{"compound": "Ca1 Cl1 F1", "space_group": "P4/nmm", "system": "+1.5% (001) biaxial strain", "method": "GW (G0W0@PBE)", "calculated minimum direct band gap [eV]": 8.877}
{"compound": "Ba2 H3 N1 O6", "space_group": "P-62m", "system": "uniaxial strain ε = +2% along [0001]", "method": "r²SCAN", "calculated minimum direct band gap [eV]": 3.062}
{"compound": "Mg2ZnO3", "space_group": "P-6m2", "system": "+2.4% uniaxial strain along [1-100], other dimensions held", "method": "GGA-PBEsol", "calculated minimum direct band gap [eV]": 2.351}
{"compound": "Al1 In1 N2", "space_group": "P4/mmm", "system": "lattice fixed to that of GaAlN2", "observed": "Al0.5In0.5N (alloy, wurtzite, P63mc): optical gap = 2.56 eV (film, sputtered on sapphire, degenerate n-type 10^20-10^21 cm-3, Burstein-Moss shifted)", "method": "GGA-PBEsol", "calculated minimum direct band gap [eV]": 3.558}
{"compound": "Mg3 O4 Zn1", "space_group": "R-3m", "method": "LDA", "calculated minimum direct band gap [eV]": 3.619}
{"compound": "Bi1 Na1 O2", "space_group": "P4mm", "method": "GW (G0W0@PBE)", "calculated minimum direct band gap [eV]": 2.287}
{"compound": "Al1 Lu2 O6 Sc1", "space_group": "I4/m", "system": "under 4 GPa pressure", "method": "mBJ", "calculated minimum direct band gap [eV]": 5.589}
{"compound": "rocksalt sodium fluoride", "system": "under 6 GPa pressure", "observed": "NaF (Fm-3m) at ambient pressure: optical gap = 10.6 eV (lowest absorption peak)", "method": "HSE06", "calculated minimum direct band gap [eV]": 9.270}
{"compound": "lutetium niobate", "space_group": "P-4m2", "system": "under 5 GPa pressure", "method": "GGA-PBE", "calculated minimum direct band gap [eV]": 2.015}
{"compound": "Ge1 O8 Si3", "space_group": "C2/m", "method": "WC", "calculated minimum direct band gap [eV]": 3.692}
{"compound": "Ge1 Si2 Sn1", "space_group": "R3m", "system": "uniaxial strain ε = +0.8% along [1-100]", "method": "HSE06", "calculated minimum direct band gap [eV]": 0.415}
{"compound": "S4 Sn3 Zn1", "space_group": "P3m1", "method": "r²SCAN", "calculated minimum direct band gap [eV]": 1.589}
{"compound": "LiScF4", "space_group": "R-3m", "system": "+3% shear strain between [0001] and [1-100]", "method": "LAK", "calculated minimum direct band gap [eV]": 6.656}
{"compound": "rocksalt calcium oxide", "space_group": "Fm-3m", "system": "under 8 GPa pressure", "observed": "CaO (NaCl type, Fm-3m) at ambient pressure: smallest direct gap = 6.88 eV (single crystal, 2 K, direct gap at X point)", "method": "GW (G0W0@LDA)", "calculated minimum direct band gap [eV]": 6.569}
{"compound": "Al1 As1 In1 Sb1", "space_group": "Pmm2", "system": "+1% biaxial strain in (001), no Poisson relaxation", "method": "HSE06", "calculated minimum direct band gap [eV]": 0.507}
{"compound": "Ge1 Mg2 O6 Ti1", "space_group": "R3", "system": "+3.6% (0001) biaxial strain", "method": "RPBE", "calculated minimum direct band gap [eV]": 2.675}